Simulation summary

r²SCAN run on tetragonal Pr1 Pt1 Sc1 (I4/mmm, #139) finished: formation energy = -0.95 eV per atom
DD-RSH-CAM run on SnGeO3 (R-3) finished: computed band gap by DD-RSH-CAM = 3.68 eV
r2SCAN+rVV10 run on reidite-type HfSiO4 finished: bulk modulus = 263 GPa
r2SCAN+rVV10 run on monoclinic Ge2 Mg1 Na4 Se6 (C2, #5) finished: density = 3.99 g/cm³, energy above competing phases = 5 meV/atom, cohesive energy = 3.40 eV/atom
r²SCAN run on trigonal Ba4 Pd1 Pt3 (P-3m1, #164), (10-10) slab finished: work function = 1.81 eV
VASP (PBE) run on cubic (3C) BN film 10 microns thick with a dopant density of 5 x 10^16 cm^-3 (remark: an upper limit) finished: log10 of the tunnelling current at breakdown = -20 A/cm²
HSE06 run on ZnSb2O4 (P42/mbc) finished: computed band gap = 3.55 eV
r²SCAN run on tetragonal Pt2 Si2 Sr1 (P4/nmm, #129), (0 0 1) slab finished: surface energy = 1.15 J/m²
PBE run on tetragonal B1 Pd2 (I4/mcm, #140) finished: volume = 12.0 Å³ per atom; vs lab value: B1 Pd2 (Pnnm): volume = 12.47 Å³/atom (diffraction)
RPBE run on Os(0001), 25 °C, 100 Pa finished: lowest exchange energy with the second layer = 0.00 eV, barrier of O + H = 1.67 eV, barrier of OH + H = 0.80 eV
r²SCAN run on orthorhombic Cu2 O3 Si1 (Cmc2_1, #36) finished: formation energy = -1.63 eV per atom
PBEsol run on γ′-Ni3Al finished: volume = 10.9 Å³ per atom
r²SCAN run on triclinic Al3 Ba1 (P-1, #2), spin polarisation off finished: volume = 25.6 Å³ per atom
r2SCAN+rVV10 run on SrCa3O4 (Cmmm) finished: Fröhlich coupling α of the holes = 3.93, binding of the holes' large polaron = 274.8 meV, mass of the holes' large polaron = 3.807 mₑ, static permittivity behind the polarons = 15.4, mean energy of the longitudinal polar phonons = 66 meV
r2SCAN+rVV10 run on monoclinic Cl5 Cs3 I1 Sc1 (P2_1/m, #11) finished: formation energy = -2.33 eV per atom
r²SCAN run on bridgmanite (MgSiO3) finished: computed least direct gap = 6.98 eV; vs lab value: MgSiO3 (enstatite, Pbca): band gap = 8.8 eV (300 K, normal-incidence specular reflectance)